ordered Ba₀.₅Sr₁.₅Cd₂Bi₂S in Amm2 (at 3 GPa) was studied in PBEsol (remark: doubtful), where its D(E) averaged from about 0.4 eV below to about 0.4 eV above EF equals 0.310 states/eV per atom.
Within PET-OMat-S (machine-learned potential), PdZr₂Si₂ in Immm (remark: without LO-TO splitting) is found to have a highest-frequency Γ mode without LO–TO splitting of 414 cm⁻¹.
CrRuP in Pnma (+2.4% biaxial strain in the (001) plane) was studied in HSE06, where its net spin moment equals 0.00 μB per atom.
Co₂FeGe₄ in C2/m was studied in MACE-MPA-0 (machine-learned potential), where its formation energy from the elements equals -0.12 eV per atom.
Within PBEsol, Ga₅Ir₂Ba in Immm is found to have a θD^el of 240.8 K.
Pb₂CaTe₃ in C2/c was studied in PBEsol, where its formation energy from the elements equals -0.79 eV per atom.
Within LDA, ordered ZnGa₁.₅Al₀.₅O₄ in R3̄m (+5.4% shear strain between [1-100] and [0001]) is found to have a computed bandgap energy of 2.78 eV.
Within rVV10, C₄H₁₀N₄O₂ in P1̄ (remark: doubtful: the cell isn't fully relaxed) is found to have an atomic volume of 8.3 Å3/atom. In the lab, it shows a volume of 8.77 Å³/atom (295 K, diffraction).
Sn₂Pb₃MgS₆ in P3m1 (-1% biaxial strain in the (0001) plane) was studied in SevenNet-0 (machine-learned potential), where its strain energy equals 0.951 meV atom⁻¹ and its average in-plane normal stress (+ tensile, − compressive) equals -0.612 GPa.
Within HSE06, ordered In₀.₅Ga₀.₅VO₄ in P1̄ is found to have a computed minimum direct band gap of 3.341 eV.
Within HSE06, Mo₂NbTe₆ in C2/m (remark: doubtful: it includes the strain energy of another functional's geometry) is found to have a formation energy from the elements of -0.35 eV per atom.
Within PBEsol, IrV₅ in Cmmm (at 4 GPa) is found to have a D(E) averaged from about 0.2 eV below to about 0.2 eV above EF of 0.759 states/eV per atom.
MoPd8 in I4/mmm (+0.75% biaxial strain in the (001) plane) was studied in r2SCAN, where its strain energy equals 1.075 meV atom⁻¹ and its average in-plane normal stress (+ tensile, − compressive) equals 1.387 GPa.
Within BEEF-vdW, SrHg2Ga2 in P4/nmm (remark: doubtful) is found to have a D(E) averaged from about 0.2 eV below to about 0.2 eV above EF of 0.355 states/eV per atom.
WPbS₂Se₂ in C2/m was studied in r²SCAN+rVV10, where its calculated density equals 6.992 g/cm³, its average nearest-neighbor distance equals 2.517 Å, its cell parameter a equals 13.08 Å, its cell length b equals 3.455 Å, its unit cell dimension c equals 7.080 Å and its lattice parameter β (conventional cell) equals 114.5 deg.
Within r2SCAN, Cu₃Ti₂ in P4/nmm (+1.12% shear strain between [100] and [001]) is found to have a computed bandgap energy of 0.00 eV.